Computed values

CaRhAl4Si2 in P4/mmm, No. 123
functional: HSE12s
atomic volume: 17.7 A^3/atom

Hf5BN4 in I4/m, No. 87, at 1.5 GPa
functional: PET-OMAD-S (machine-learned potential)
atomic volume: 11.7 A^3/atom

Ni2GaGe in P63/mmc, No. 194
functional: PBEsol
atomic volume: 12.8 A^3/atom

CaZnAl in P4/nmm, No. 129
functional: PET-OMAD-S (machine-learned potential)
atomic volume: 22.1 A^3/atom

Ca4N2ClI in P-6m2, at 2 GPa
functional: PBEsol
atomic volume: 19.6 A^3/atom

hexagonal-diamond Ge
functional: PET-MAD-S 1.6 (machine-learned potential)
atomic volume: 23.0 A^3/atom
expt.: Ge (Fd-3m): volume = 22.64 Å³/atom (298 K, diffraction)

RhPt3 in Pm-3m
functional: r2SCAN
atomic volume: 14.9 A^3/atom

Pt2Cd3 in P-3m1, No. 164
functional: MS-B86bl
atomic volume: 19.8 A^3/atom

BeZnS2 in R3m, No. 160, (0001) plane strained biaxially by +1.6%
functional: MACE-MPA-0 (machine-learned potential)
atomic volume: 17.8 A^3/atom

Ca2HfSnO6 in C2/m, No. 12
functional: r2SCAN
atomic volume: 12.7 A^3/atom

InAl2N3 in Imm2, No. 44
functional: PET-MAD-S 1.6 (machine-learned potential)
atomic volume: 11.9 A^3/atom

Al6AsP2Sb3 in C2/m, No. 12
functional: PBEsol
atomic volume: 19.7 A^3/atom

Rb4TlBr5 in I4, No. 79
functional: HSE12s
atomic volume: 41.2 A^3/atom

Rh3Zn2Sb in P-3m1, No. 164, [11-20] axis strained uniaxially by +2%
functional: HSE06
atomic volume: 14.6 A^3/atom

anti-ThCr2Si2-type Gd2BiO2
functional: BEEF-vdW
atomic volume: 21.6 A^3/atom

LiRbHgTe in F-43m, No. 216
functional: PBEsol
atomic volume: 30.5 A^3/atom

MgTaIr2 in P4/mmm, No. 123
functional: r2SCAN
atomic volume: 15.6 A^3/atom

PtAuIn2 in P-3m1, No. 164
functional: vdW-DF-cx
atomic volume: 21.1 A^3/atom

CdZn3Te4 in P3m1, No. 156
functional: PET-MAD-S 1.6 (machine-learned potential)
atomic volume: 30.1 A^3/atom

Sr2CdI6 in P-31m, No. 162
functional: PET-OMat-S+D3(BJ) (machine-learned potential)
atomic volume: 41.9 A^3/atom

Pd2PtCu in P4/mmm
functional: HSE06
atomic volume: 14.3 A^3/atom

VTaGe4 in C2/m, No. 12
functional: BEEF-vdW
atomic volume: 15.7 A^3/atom

NiBiSe in Pmn21, No. 31
functional: PBEsol
atomic volume: 20.1 A^3/atom

Ir2CuAl in Fm-3m, No. 225
functional: PBEsol
atomic volume: 13.1 A^3/atom

B11 TiAu in P4/nmm, No. 129
functional: vdW-DF3-opt1
atomic volume: 16.6 A^3/atom
expt.: TiAu (Pm-3m): volume = 17.23 Å³/atom (diffraction)

Cd4SeTe3 in Pm
functional: PET-OMAD-S (machine-learned potential)
atomic volume: 32.6 A^3/atom

MnGaSi in I4/mmm, No. 139, (001) plane strained biaxially by -2%
functional: PBEsol
atomic volume: 12.8 A^3/atom

Tl3AsSe3 in R3m, No. 160, at 1 GPa
functional: r2SCAN
atomic volume: 28.8 A^3/atom
expt.: Tl3AsSe3 (R3m) at ambient pressure: volume = 28.50 Å³/atom (diffraction)

TlErTe2 in R-3m, No. 166
functional: HSE06
remark: not the ground state; doubtful: the run may have ended in a false, metastable or unconverged electronic or spin state
atomic volume: 34.6 A^3/atom

Cd3Zn4Te7 in R3m, No. 160
functional: HSEsol+SOC
atomic volume: 30.5 A^3/atom

Sr2AgAs in Fm-3m, No. 225
functional: r2SCAN
atomic volume: 28.1 A^3/atom

HfPd5 in Cmmm
functional: SCAN+rVV10
atomic volume: 15.2 A^3/atom